Simulation summary

LDA predicts that CdZnIn<sub>4</sub>O<sub>8</sub> in F-43m, cubic (remark: doubtful) has a hole effective mass m<sub>h</sub>* harmonically averaged over directions of 3.636 m0.

r2SCAN gives Y<sub>3</sub>Si<sub>6</sub>N<sub>11</sub> in P4bm, tetragonal (at 6 GPa) a calculated minimum direct band gap of 3.600 eV.

PET-OMat-S (machine-learned potential) gives K<sub>3</sub>VBi<sub>2</sub>O<sub>9</sub> in P4/mmm, tetragonal (remark: without LO-TO splitting) an ω<sub>max</sub>(Γ) of 619 cm^-1.

PBE gives Li2MgSi2O6 in R-3 (at 9 GPa) a hole effective mass m<sub>h</sub>* harmonically averaged over directions of 2.063 m0.

LDA predicts that Ge2CdZnO4 in Pm has a calculated minimum direct band gap of 0.840 eV.

PBEsol predicts that Al2AsSb in P4/mmm has a cell volume per atom of 21 Å^3/atom.

PBEsol predicts that La<sub>2</sub>PdNiSi<sub>4</sub> in Amm2, orthorhombic has a cell volume per atom of 19 Å^3/atom.

PW91 predicts that 4H hexagonal Ag (+2.25% shear strain between [1-100] and [0001]) has a calculated E<sub>gap</sub> of 0.0 eV. Experiment gives unstrained Ag (Fm-3m) a band gap of 0 eV (a metal, no gap).

PBEsol predicts that CrTaC<sub>2</sub> in R-3m, rhombohedral (spins ferromagnetic) has a total magnetic moment per atom of 0.4 μB per atom.

PBE+U gives GdEu<sub>2</sub>VC<sub>7</sub> in Cmcm, orthorhombic a calculated E<sub>g</sub> sampled on the k-grid (possibly larger than the full-zone gap, set to 0 when less than 0.1 eV) of 0.00 eV.

PBE gives GaIn3O6 in R3 (remark: doubtful) a hole effective mass m<sub>h</sub>* harmonically averaged over directions of 1.732 m0.

PBE gives Mn2FeSi in Fm-3m (remark: not the ground state) a calculated density of 7.340 g cm⁻³, an avg. NN distance r<sub>NN</sub> of 2.424 Å, a lattice constant a of 5.598 Å and an avg. NN distance at the Mn site (8 neighbors) of 2.424 Å.